Calculated properties

When Na3InS3 (C2/c) is calculated with r²SCAN+rVV10, the self-trapped hole (STH) level above Ev is 1.15 eV and the self-trapping energy EST of a hole is 0.342 eV. We ran r2SCAN on Al31VO48 (R3) and found that its average volume per atom is 8.6 Å^3/atom. We ran RPBE on the (10-10) surface of BaMo3Te3 (P63/m) and found that its E_ads(H) from RPBE is -0.23 eV, its OH adsorption energy (RPBE) is -1.669 eV and its energy of adsorption of H minus that of OH using the Hammer–Hansen–Nørskov revised PBE (RPBE) functional is 1.44 eV. When GaCrO3 (R-3) is calculated with r²SCAN+U, the computed min. direct gap is 3.62 eV. When BaGd2NiO5 (Immm) is calculated with HSE06, the formation energy from the elements is -2.90 eV atom⁻¹. When the point defect Cd_{Si} in Ag2CdSiSe3S (Cm) is calculated with r²SCAN+rVV10, against HSE06's band edges, the depth of the defect's deepest level from the nearer band edge is 0.50 eV. In the lab, AgIn5Se8 (P-42m) shows a band gap of 1.1 eV (polycrystal, UV-vis absorption edge). When AgIn5Se8 (P-42m) is calculated with HSE06, the computed band gap is 1.18 eV. We ran r2SCAN on BaPb(BO3)2 (R-3) and found that its ε∞ (r2SCAN) is 3.56. When VO(AsO4) (P4/n) is calculated with r²SCAN+U, the net spin moment is 0.00 μB/atom. When the (10-10) surface of La3CuGeSe7 (P63) (another cut) is calculated with r²SCAN+rVV10, the specific surface energy is 0.79 J m-2. We ran r²SCAN+rVV10 on the neutral point defect V_{I} in CsInI2 (P21/c) and found that its total magnetic moment change ΔM upon vacancy formation is 1 μ_B. When the (221) surface of Pd3Pb (Pm-3m) is calculated with r2SCAN, the specific surface energy is 1.24 J m-2. We ran B3LYP on Zn8In7BiP8S8 (R3m) and found that its computed band gap is 1.38 eV. When Bi2O2Te (I4/mmm) is calculated with r²SCAN+rVV10, the elongation of the Wulff shape is 1, the equilibrium crystal shape (ECS) flatness is 1.069, the area fraction of the dominant facet family in the Wulff shape is 30 %, the ⟨γ⟩_Wulff is 0.61 J m-2, the 5 nm particle formation energy is -0.923 eV atom⁻¹ and the degree of sphericity of the equilibrium crystal habit is 0.97. Experimentally, Sr3MgSi2O8 (monoclinic P21/a, P21/c) has a band gap of 5.96 eV (powder, diffuse reflectance spectroscopy). We ran HSE06 on Sr3MgSi2O8 (C2/c) and found that its computed min. direct gap is 6.62 eV, its computed electronic band gap Eg with SOC included is 6.62 eV, its ρ is 4.36 g cm⁻³ and its E_hull (compound itself excluded from the hull) is 3 meV/atom. We ran r2SCAN on a (110) slab of Ba3In2(AsO4)4 (P21/c) (remark: may be polar) and found that its specific surface energy is 0.76 J m-2. We ran r²SCAN+rVV10 on CaAl2Si2-type BaMg2As2 (P-3m1) and found that its ρ is 4.17 g cm⁻³, its E_hull (compound itself excluded from the hull) is -127 meV/atom and its atomization energy per atom is 3.55 eV atom⁻¹. When a (010) slab of TaPd12In3 (Cmmm) (slab: large) is calculated with the study of adsorption in BEEF-vdW (on RPBE's structures), the Bayesian error estimate σ for the adsorption energy of oxygen (BEEF-vdW) is 0.25 eV. We ran r2SCAN on Mn3FeGe2 (Cm) and found that its net spin moment is 0.00 μB/atom. When Na3SiO3(NH2) (P-1) is calculated with r2SCAN, the net spin moment is 0.00 μB/atom. We ran r²SCAN+rVV10 on Tl2BeGeTe4 (I-42m) and found that its formation energy from the elements is -0.28 eV atom⁻¹. When Mg5Se4S (Immm) is calculated with HSEsol, the net spin moment is 0.00 μB/atom. We ran r2SCAN on Ta2Mo5 (R-3m) and found that its formation energy from the elements is -0.15 eV atom⁻¹. When Al12Pb (I4/mmm) is calculated with r2SCAN, the average volume per atom is 17.7 Å^3/atom.